PBE run on CsCl-type rhodium aluminide (110) surface, film 6.4 angstroms in thickness finished: mean nearest-neighbour distance = 2.573 Å, slab thickness d between the centres of the outermost atoms = 4.331 Å, min. internuclear distance = 2.538 Å
PBE run on Ni3Sn4 (C2/m), (001) surface, 5.1 Å film finished: mean nearest-neighbour distance = 2.558 Å, slab thickness d between the centres of the outermost atoms = 3.027 Å, min. internuclear distance = 2.534 Å
LDA run on In2AsP (P3m1), Zn substituting for In (next to 1 As and 3 P), 1 in 18 finished: calculated energy gap between occupied and unoccupied states = 0.000 eV
r2SCAN run on trigonal RuAl₂ (101̄0) surface (P3̄m1), film 14.8 angstroms in thickness (remark: doubtful) finished: mean density of states in a window of roughly ±0.2 eV centred on EF = 0.525 states/eV per atom
PET-MAD-S 1.6 (machine-learned potential) run on hexagonal zirconium nitride (101̄0) surface (P6₃/mmc), film 11.1 angstroms in thickness finished: surface energy per unit area = 2.3 J/m2
MACE-MPA-0 (machine-learned potential) run on HfW (Cmmm) finished: atomic volume = 18 Å³/atom
vdW-DF-cx run on rhombohedral CSi₃ (R3̄m), N on the C site (N_C), 1 of 8 replaced (remark: doubtful) finished: mean density of states in a window of roughly ±0.4 eV centred on EF = 0.196 states/eV per atom
r2SCAN run on rhombohedral indium (R3̄m), neutral B interstitial (Bᵢ), cell size N_atoms = 27 finished: mean density of states in a window of roughly ±0.4 eV centred on EF = 0.405 states/eV per atom
PET-OMat-S (machine-learned potential) run on cubic Cu₃Ru (Pm3̄m) finished: enthalpy of formation = 0.3 eV per atom
PBEsol+U run on MgZnO2 (R-3m), neutral Zn vacancy, 52-atom cell (remark: doubtful: the moment doesn't fit the electron count, so bands are partly filled on this k-mesh) finished: cell spin magnetic moment = 1.519 Bohr magnetons, maximum local spin moment = 0.083 Bohr magnetons
PBE run on rhombohedral Hf₃TiC₄ (112̄0) surface (R3̄m), film 6.4 angstroms in thickness (remark: doubtful: it includes the strain energy of another functional's geometry) finished: surface energy per unit area = 3.5 J/m2
PBEsol run on trigonal Si₂GeSn (P3m1), Sb on the Sn site (Sb_Sn), 1 of 9 replaced finished: lattice parameter a = 4.071 Å, cell parameter along the c axis = 6.720 Å, average distance from the dopant site to its 4 nearest neighbors = 2.603 Å, atomic volume change ΔΩ/Ω0 = 0.209 %
PBE run on tetragonal Ti₄NiAl₁₁ (P4mm), neutral Ti vacancy defect (v_Ti) (site 3 of 4), cell size N_atoms = 32 finished: mean density of states in a window of roughly ±0.4 eV centred on EF = 0.485 states/eV per atom, cell spin magnetic moment = 0.000 Bohr magnetons, maximum local spin moment = 0.000 Bohr magnetons
HSE06@PBE run on wurtzite zinc telluride (101̄0) surface, film 7.5 angstroms in thickness finished: calculated electronic band gap = 2.5 eV; vs observed: ZnTe (P63mc): band gap 2.3 eV (nanostructure, micro-photoluminescence of single nanowires at room temperature)
PW91 run on GaAlAsSb (R3m), neutral Al-on-As antisite, 28-atom cell (remark: doubtful) finished: cell spin magnetic moment = 0.001 Bohr magnetons
r2SCAN+D4 run on In2SeS (P-3m1), sheet, 3 layers (remark: doubtful) finished: EA = 4.6 eV
PBEsol run on tetragonal Li₄CaN₂ (110) surface (I4₁/amd), film 5.3 angstroms in thickness finished: electron work function = 2.5 eV
PBEsol run on rock-salt cesium fluoride (110) surface, film 17.1 angstroms in thickness finished: calculated lowest direct bandgap = 4.464 eV
optB86b-vdW run on hexagonal MoSeTe (P6₃mc), isolated sheet, 1 layer thick (remark: doubtful) finished: E_vac − E_VBM = 5.7 eV
BLYP run on monoclinic ScBN₂ (100) surface (C2/m), film 10.1 angstroms in thickness finished: electron work function = 4.5 eV
PBEsol run on tetragonal hafnium titanate (110) surface (I4₁md), film 4.7 angstroms in thickness finished: EA = 4.0 eV
vdW-DF-cx run on rutile-type chromium dioxide (100) surface, film 6.7 angstroms in thickness finished: net spin moment = 0.7 Bohr magnetons per atom
r2SCAN run on trigonal ScCu₂InO₄ (P3̄m1) finished: lattice parameter a = 3.266 Å, cell parameter along the c axis = 11.50 Å
LAK run on α-bismuth ferrite, neutral Bi vacancy defect (v_Bi), cell size N_atoms = 30 finished: calculated widest gap in the density of states around EF = 0.506 eV, calculated energy gap between occupied and unoccupied states = 0.000 eV
PBEsol run on tetragonal tin antimonide (100) surface (I4̄m2), film 6.0 angstroms in thickness finished: mean density of states in a window of roughly ±0.2 eV centred on EF = 0.514 states/eV per atom
rev-vdW-DF2 run on rhombohedral GeGa₂Te₄ (R3m) (remark: doubtful: the k-mesh, or the interpolation on it, may be too coarse) finished: mean density of states in a window of roughly ±0.2 eV centred on EF = 0.257 states/eV per atom
PBE run on monoclinic Ni₂GeSi (P2₁/m) finished: lattice parameter a = 5.292 Å, b = 3.405 Å, cell parameter along the c axis = 5.769 Å, ρ = 6.966 g/cm³, mean nearest-neighbour distance = 2.317 Å, lattice angle β of the conventional cell = 90.03 degrees
PBEsol run on monoclinic In₂Al₂S₃Se (Pm) finished: average nearest-neighbor distance around Al (CN = 4) = 2.422 Å
PBEsol run on La₃Mg, (111)-oriented film, thickness t ≈ 12 Å finished: mean density of states in a window of roughly ±0.2 eV centred on EF = 1.450 states/eV per atom
PBE run on CdSnSiGeO7 (P1) finished: enthalpy of formation = -1.9 eV per atom
LDA run on monoclinic FeCoO₄ (P2/m), isolated sheet, 1 layer thick (remark: doubtful: it includes the strain energy of another functional's geometry) finished: enthalpy of formation = -1.3 eV per atom
PBEsol run on tetragonal Pb₄Hf₃ZrO₁₂ (I4mm) (remark: doubtful: the cell and its end members may not have kept one structure) finished: formation energy referenced to the P4mm phases of PbHfO₃ and PbZrO₃ = 0.577 meV per atom